{"formula": "Mn₃Si₂", "sg": "R3̄m", "xc": "PBEsol+DMFT", "calculated band gap [eV]": 0.00}
{"formula": "TiSe₂", "sg": "R3̄m", "case": "+2.4% biaxial strain in the (0001) plane, other dimensions held", "lab value": "unstrained TiSe2 (P-3m1): band gap 0.07 eV", "xc": "LDA", "calculated band gap [eV]": 0.00}
{"formula": "cubic ScPb₂TaO₆", "xc": "DD-r2SCANH", "calculated band gap [eV]": 4.31}
{"formula": "Cs₂RbAsF₆", "sg": "Fm3̄m", "xc": "HSE06", "calculated band gap [eV]": 5.77}
{"formula": "La3YSc2O6", "sg": "C2/m", "xc": "LAK", "calculated band gap [eV]": 0.00}
{"formula": "Nb4WCr3N4", "sg": "Amm2", "case": "+1% uniaxial strain along [100], other dimensions held", "xc": "HSE06", "calculated band gap [eV]": 0.00}
{"formula": "In₄GaB₂P₇", "sg": "Imm2", "case": "on the lattice of In4GaB2As7", "xc": "LDA", "calculated band gap [eV]": 0.24}
{"formula": "Ga₇AlTe₂Se₆", "sg": "P3m1", "case": "+1% uniaxial strain along [1-100]", "xc": "AK13", "calculated band gap [eV]": 1.58}